With HSE06@PBE, we obtain for InP (-1.5% axial strain in the [110] direction) a calculated energy band gap of 1.3 eV. As measured, unstrained InP (F-43m) has a band gap of 1.35 eV (300 K).
With PBEsol, we obtain for wurtzite BeO (space group P6_3mc, #186) (+1% (0001) biaxial strain) a calculated energy band gap of 7.3 eV. Experiment gives unstrained BeO (P63mc) a band gap of 10.5 eV.
Calculations on ZrGe2SiO8 (space group Cmmm, #65) (-0.8% (001) biaxial strain) with HSE06@PBE yield a calculated energy band gap of 4.1 eV.
With PBEsol, we obtain for Hf6VSiC4 (space group P-6m2, #187) a calculated energy band gap of 0.0 eV.
With GW (G₀W₀@PBE), we obtain for InAlN2 (space group R-3m, #166) a calculated energy band gap of 2.6 eV. As measured, Al0.5In0.5N (alloy, wurtzite, P63mc) has an optical gap of 2.56 eV (film, sputtered on sapphire, degenerate n-type 10^20-10^21 cm-3, Burstein-Moss shifted).
With GW (G₀W₀@PBE), we obtain for KYS2 (space group R-3m, #166) (+3% axial strain in the [1-100] direction) a calculated energy band gap of 3.8 eV. In the lab, KYS2 (R-3m) shows a band gap of 4.01 eV (doped, band edge in photoluminescence excitation).
Calculations on Sr2CuWO6 (space group Fm-3m, #225) with MS2 yield a calculated energy band gap of 0.0 eV.
Calculations on SrCaGaTaO6 (space group I-4, #82) (+1.2% (001) biaxial strain) with PBE0@PBE yield a calculated energy band gap of 6.8 eV.
With LDA+U, we obtain for CuSbS2O8 (space group Pm, #6) a calculated energy band gap of 0.9 eV.
With GW (G₀W₀@PBE), we obtain for In2GaAlN4 (space group Cm, #8) (+1.5% axial strain in the [100] direction) a calculated energy band gap of 1.2 eV.
Calculations on Sb2Sr2CaZn2O8 (space group I4/mmm, #139) with LDA+U yield a calculated energy band gap of 0.0 eV.
With r²SCAN+D3(BJ)-ATM, we obtain for BiSb3SeTe5 (space group R3m, #160) (+1.5% axial strain in the [001] direction) a calculated energy band gap of 0.3 eV.
Calculations on CdHgZn2S4 (space group P1, #1) (Cm atomic arrangement with 54% mixed pairs) with HSE06@PBE yield a calculated energy band gap of 2.0 eV.
Calculations on YPb2TaO6 (space group P4/mmm) (at 12 GPa) with HSE06@PBE yield a calculated energy band gap of 3.2 eV.
With r2SCAN, we obtain for In2AsP (space group P-4m2, #115) (+2% axial strain in the [001] direction) a calculated energy band gap of 0.2 eV.
With LDA, we obtain for SnTiS2Te2 (space group Pm, #6) a calculated energy band gap of 0.0 eV.
Calculations on phenacite-type Ge3N4 with HSE06 yield a calculated energy band gap of 3.7 eV.
Calculations on KLaZr2O6 (space group P4/mmm, #123) (with the lattice vectors of KLaTi2O6) with LDA yield a calculated energy band gap of 3.0 eV.
Calculations on SiSn (space group Fmmm, #69) with WC yield a calculated energy band gap of 0.0 eV.
Calculations on WPt6Al6 (space group Cm, #8) (-3% (001) biaxial strain) with PBEsol yield a calculated energy band gap of 0.0 eV.
With HSE06@PBE, we obtain for In2SeS (space group P6_3mc, #186) a calculated energy band gap of 1.2 eV.
With RPBE, we obtain for LaFe3Sn2 (space group P6/mmm) a calculated energy band gap of 0.0 eV.
With PBE, we obtain for YTiZr2 (space group P3m1, #156) (-1.5% (0001) biaxial strain) a calculated energy band gap of 0.0 eV.
With PBEsol0, we obtain for AlInGa2O6 (space group R3, #146) a calculated energy band gap of 5.1 eV.
With HSE06@PBE, we obtain for CdH2O2 (space group P-3m1) (+4.5% uniaxial strain along [11-20]) a calculated energy band gap of 3.2 eV. Experimentally, CdH2O2 (P-3m1) has a band gap of 4.45 eV (nanostructure, 40 nm, optical absorption).
Calculations on CsZnAs3O6 (space group R3, #146) with PBE0@PBE yield a calculated energy band gap of 5.0 eV.
Calculations on TaNbMo (space group P3m1) with optB88-vdW yield a calculated energy band gap of 0.0 eV.
With LDA, we obtain for RbNaPb2Cl6 (space group P4/mmm) (at 3 GPa) a calculated energy band gap of 1.0 eV.
Calculations on CaMnSSe (space group Cm, #8) (uniaxial strain ∥ [100]: +1.6%, transverse dimensions constant) with PBE yield a calculated energy band gap of 0.8 eV.
With PBE+D3(BJ), we obtain for CaSn2ZnO4 (space group P4mm, #99) a calculated energy band gap of 1.6 eV.
With HSE06@PBE, we obtain for Ge3Si5 (space group Amm2) (-1% biaxial strain in the (100) plane) a calculated energy band gap of 0.8 eV.
Calculations on Si5C3Ge2 (space group Imm2, #44) with PBE yield a calculated energy band gap of 0.0 eV.